Calculated properties

Ag2HgGeSe3S (space group Pmn2_1, orthorhombic) | G0W0 with spin-orbit coupling | calculated E_gap 0.63 eV
pyrite-type MnTe2 | r²SCAN | calculated E_gap 0.00 eV
RbMgI3 (space group P6_3/mmc, hexagonal) | HSE | calculated E_gap 3.81 eV
Ag2ZnGeTe4 (space group I-4, tetragonal) | HSE06+D3 | calculated E_gap 1.05 eV
V2RuB2 (space group Cmmm, orthorhombic) | r²SCAN | calculated E_gap 0.00 eV
HgZnSi2P4 (space group I-4) | HSE | calculated E_gap 2.21 eV
Ti3C2H (space group R3m, rhombohedral) | r²SCAN | calculated E_gap 0.00 eV
MnGaSi (space group P4/nmm, tetragonal) | r²SCAN | calculated E_gap 0.00 eV
BaGa2SiSe6 (space group P1, triclinic) | HSE | calculated E_gap 3.18 eV [observed: BaGa2SiSe6 (trigonal, R3): band gap = 2.88 eV]
α-Na3PS4 | r2SCAN+rVV10 | calculated E_gap 2.60 eV [observed: band gap = 4.05 eV (powder, UV-vis diffuse reflectance)]
hercynite (FeAl2O4) | r²SCAN | calculated E_gap 0.76 eV
BaNi2Zn9 (space group I41/amd) | r²SCAN | calculated E_gap 0.00 eV
Ti2NbSi (space group P4_2/n, tetragonal) | GGA-PBEsol | calculated E_gap 0.00 eV
Y2MgZrO6 (space group P21/c) | r²SCAN | calculated E_gap 5.05 eV
Cs2PbO2 (space group P-1, triclinic) | DD-r2SCANH with spin-orbit coupling | calculated E_gap 3.68 eV
NaLi2AsO4 (space group Pmn2_1, orthorhombic) | HSE | calculated E_gap 6.16 eV